* IrLaGe (I41md): GGA-PBE mean atomic volume 23 Å³ per atom
* FeMnAcSrO6 (F-43m): r2SCAN+U mean atomic volume 12 Å³ per atom
* BiLi5S4 (R-3m): r2SCAN+rVV10 mean atomic volume 18 Å³ per atom
* Mn2O7Se2 (C2): r2SCAN+U+rVV10 mean atomic volume 15 Å³ per atom
* MoTaBa2O6 (P4/mmm): r²SCAN mean atomic volume 14 Å³ per atom
* FeGeO4H (Pm): r2SCAN+U mean atomic volume 9 Å³ per atom
* VBaCs2I6 (P31c): GGA-PBE mean atomic volume 52 Å³ per atom
* LuSF (R-3m): GGA-PBE mean atomic volume 19 Å³ per atom [expt.: volume 18.72 Å³/atom (diffraction)]
* CuNiSe2O6 (P21/c): r2SCAN+U mean atomic volume 11 Å³ per atom
* AlSc3 (P63/mmc): r²SCAN mean atomic volume 22 Å³ per atom
* Al2ZnCuMn4 (P4/mmm): r²SCAN mean atomic volume 14 Å³ per atom
* CrBa2O4 (Pnma): r2SCAN+U mean atomic volume 17 Å³ per atom [expt.: CrBa2O4 (Pna21): volume 16.76 Å³/atom (diffraction)]
* CoVZr (Pnma): GGA-PBEsol mean atomic volume 15 Å³ per atom
* MgEuF4 (Cmc21): r2SCAN+rVV10 mean atomic volume 13 Å³ per atom
* IrLiTe2 (P-3m1): r²SCAN mean atomic volume 22 Å³ per atom
* T2-MgAl2C2 (P-3m1): r²SCAN mean atomic volume 11 Å³ per atom [expt.: volume 11.49 Å³/atom (298 K, diffraction)]
* EuBa2AsO6 (Fm-3m): r²SCAN mean atomic volume 14 Å³ per atom
* CrSb2 (Pnnm): GGA-PBE mean atomic volume 23 Å³ per atom [expt.: volume 22.59 Å³/atom (diffraction)]
* Ti2La3O7 (I4/mmm): r²SCAN mean atomic volume 13 Å³ per atom
* P2NCl7 (C2/c): r2SCAN+D4 mean atomic volume 28 Å³ per atom
* TlBF4 (F-43m): r²SCAN mean atomic volume 18 Å³ per atom [expt.: TlBF4 (Pnma): volume 16.17 Å³/atom (diffraction)]
* AlKSi (Pnma): LAK mean atomic volume 22 Å³ per atom
* BaSe2 (C2/c): r²SCAN mean atomic volume 34 Å³ per atom [expt.: volume 33.10 Å³/atom (diffraction)]
* GaInCuAgSe4 (I-4): r2SCAN+rVV10 mean atomic volume 24 Å³ per atom
* RbGeCl3 (R3c): rev-vdW-DF2 mean atomic volume 30 Å³ per atom [expt.: RbGeCl3 (P21/m): volume 30.86 Å³/atom (diffraction)]
* SnSc3N (Pm-3m): r²SCAN mean atomic volume 18 Å³ per atom
* Gd2CoAlO6 (P21/c): GGA-PBE mean atomic volume 11 Å³ per atom
* beta-GaLiO2: HSE mean atomic volume 11 Å³ per atom [expt.: volume 10.75 Å³/atom (diffraction)]
* LiOsAlSi (F-43m): GGA-PBE mean atomic volume 13 Å³ per atom
* TiAlKO4 (I-4): r²SCAN mean atomic volume 17 Å³ per atom
* TmCoNi3B4 (Pmn21): GGA-PBE mean atomic volume 10 Å³ per atom
* FeCsF4 (P-62m): r²SCAN mean atomic volume 18 Å³ per atom